Within r²SCAN, La3Ni2PtSn3 [P-62m] (remark: metallic, and in good metals electrons carry most of the heat) is found to have a B/G of 1.95, a longitudinal acoustic velocity of 4.16 km s⁻¹, a transverse speed of sound of 2.30 km s⁻¹, an average sound speed v_avg of 2.56 km s⁻¹, a Debye temperature T_D of 269 K and a κ_ph,min of 0.61 W/(m·K).

Within r²SCAN, Tl2ZrW3O12 [C2] is found to have a mean net atomic charge of Tl from Bader analysis of 0.86 e, a mean net atomic charge of Zr from Bader analysis of 2.72 e, a mean net atomic charge of W from Bader analysis of 3.13 e and a mean net atomic charge of O from Bader analysis of -1.15 e.

Ag2Au4Zn5 [C2/m] was studied in r²SCAN, where its unscreened Drude plasma energy equals 6.70 eV, its minimum principal-axis bare plasma energy ħω_p,min equals 6.46 eV, its plasmonic FOM (−Re ε/Im ε) at 633 nm equals 2.0, its solar-weighted absorptance of an optically thick sample equals 17 %, its daylight transmittance of a 10 nm film equals 28 % and its hyperbolic window width equals 0.00 eV.

Within r²SCAN, WRuRhIr [Pmmm] is found to have a mean atomic volume of 14.2 Å^3/atom.

CuSc2B4O10 [P21/c] was studied in r2SCAN shifted to the HSE06 gap, where its direct absorption onset at α = 1 μm⁻¹ equals 4.19 eV, its calculated energy difference ΔE (absorption onset minus band gap) equals 0.06 eV, its direct absorption onset at α = 10 μm⁻¹ equals 5.36 eV, its α_direct at λ = 589 nm equals 0.00 per μm and its ideal solar cell efficiency η (thickness L = 0.5 μm, direct absorption) equals 0.0 %.

Y3BiSe2 [P-3m1] was studied in r2SCAN+rVV10, where its stiffness coefficient c11 equals 124 GPa, its stiffness coefficient c12 equals 44.5 GPa, its stiffness coefficient c13 equals 59.2 GPa, its stiffness coefficient c33 equals 113 GPa, its stiffness coefficient c44 equals 62.7 GPa and its stiffness coefficient c14 equals 28.5 GPa.

Ba2GdAg5Se6 [C2/m] was studied in r2SCAN+rVV10, where its effective electron mass in the b direction equals 0.43 m_0, its electron effective mass at 15° from the a axis equals 0.76 m_0 and its m_e* at 15° from the ab-plane normal equals 2.9 m_0.

C10H12CoN2O6S [C2/c] was studied in r2SCAN+rVV10 shifted to the HSE06 gap, where its direct absorption onset at α = 1 μm⁻¹ equals 3.78 eV, its calculated energy difference ΔE (absorption onset minus band gap) equals 0.01 eV, its direct absorption onset at α = 10 μm⁻¹ equals 3.91 eV, its α_direct at λ = 589 nm equals 0.00 per μm and its ideal solar cell efficiency η (thickness L = 0.5 μm, direct absorption) equals 0.3 %.

Zr3NiPdAuAl3 [P-6] was studied in r²SCAN, where its D(E_F) equals 0.52 per eV per atom.

MnPt3Sb8 [R-3] was studied in r²SCAN, where its mean atomic volume equals 23.2 Å^3/atom.

Within r2SCAN+rVV10, BaTe2 [I4/mcm] is found to have a m_h (∥ ab) of 0.31 m_0 and a m_h* (∥ c) of 1.8 m_0.

AgMn2S4 [Fd-3m] was studied in r2SCAN + spin-orbit coupling, where its orbital moment μ_L of Ag for spins parallel to the a axis equals 0.011 μ_B and its orbital moment μ_L of Mn for spins parallel to the a axis equals -0.003 μ_B.

Within r2SCAN+rVV10, LiInGaI3 [P21/m] is found to have a mean atomic volume of 35.9 Å^3/atom.

C8H15B9O2Ru [P21] was studied in r2SCAN+rVV10, where its mean atomic volume equals 9.2 Å^3/atom.

Within r²SCAN, Ba2SrZn3 [P4/mmm] is found to have a resistivity–mean free path product along the worst axis of 21.2 ×10⁻¹⁶ Ω m².

Within r²SCAN, K3Al2(PO4)3 [Pna21] is found to have a m_e*[001] of 0.54 m_0, an effective electron mass in the b direction of 0.55 m_0 and a m_e*[100] of 0.56 m_0.

Within r²SCAN, orthorhombic SnWO4 is found to have a conduction-band density-of-states effective mass of 4.4 m_0, an electron effective density of states (Nc) at 300 K of 2.3e+20 cm^-3, an energy separation between the two lowest conduction bands of 0.00 eV, an effective mass of holes of 2.8 m_0, a hole DOS effective mass of 5.8 m_0 and an effective density of states in the valence band at 300 K of 3.5e+20 cm^-3.

Within r²SCAN, Sc2Pd3Sn [P-3m1] is found to have a plasma energy ħω_p of 3.09 eV, a root-mean-square Fermi velocity of 3.65 ×10⁵ m/s, a product of resistivity and mean free path of 20.4 ×10⁻¹⁶ Ω m², a lowest free-carrier plasma energy of 3.06 eV, a maximum plasma energy ħω_p of 3.11 eV and a product of resistivity and electron mean free path along the most favourable axis of 19.8 ×10⁻¹⁶ Ω m².

Within r2SCAN+U, NiCoCrO4 [P4122] is found to have a shortest Co–O bond length of 1.85 Å, a shortest Cr–O bond length of 1.97 Å and a shortest Ni–O bond length of 2.04 Å.

CoGa2 [I4/mmm] was studied in r²SCAN, where its plasma energy ħω_p equals 2.86 eV, its root-mean-square Fermi velocity equals 3.51 ×10⁵ m/s, its product of resistivity and mean free path equals 24.1 ×10⁻¹⁶ Ω m², its lowest free-carrier plasma energy equals 2.21 eV, its maximum plasma energy ħω_p equals 3.14 eV and its product of resistivity and electron mean free path along the most favourable axis equals 20.5 ×10⁻¹⁶ Ω m².

Hf3Co4P4 [Immm] was studied in r²SCAN, where its Hf 5d orbital occupancy per atom equals 3.3, its centre of gravity of the occupied Hf 5d states with respect to the Fermi energy equals -3.90 eV, its Co 3d orbital occupancy per atom equals 8.0, its centre of gravity of the occupied Co 3d states with respect to the Fermi energy equals -2.30 eV, its P 3p orbital occupancy per atom equals 3.7 and its centre of gravity of the occupied P 3p states with respect to the Fermi energy equals -5.56 eV.

TiNbRu [Cmcm] was studied in r²SCAN, where its unscreened Drude plasma energy equals 4.95 eV, its minimum principal-axis bare plasma energy ħω_p,min equals 3.60 eV, its lowest volume plasmon energy E_p equals 12.81 eV, its solar-weighted absorptance of an optically thick sample equals 39 %, its daylight transmittance of a 10 nm film equals 11 % and its hyperbolic window width equals 0.00 eV.

Within r2SCAN+rVV10, C12H32N2O20P4Sn6 [P-1] is found to have a mean atomic volume of 10.2 Å^3/atom. In experiments on it, the volume is 10.49 Å³/atom (110 K, diffraction).

BaLuCuS3 [Cmcm] was studied in r²SCAN, where its occupied Cu 3d band centre relative to the VBM equals -1.87 eV, its S 3p orbital occupancy per atom equals 5.0 and its occupied S 3p band centre relative to the VBM equals -3.01 eV.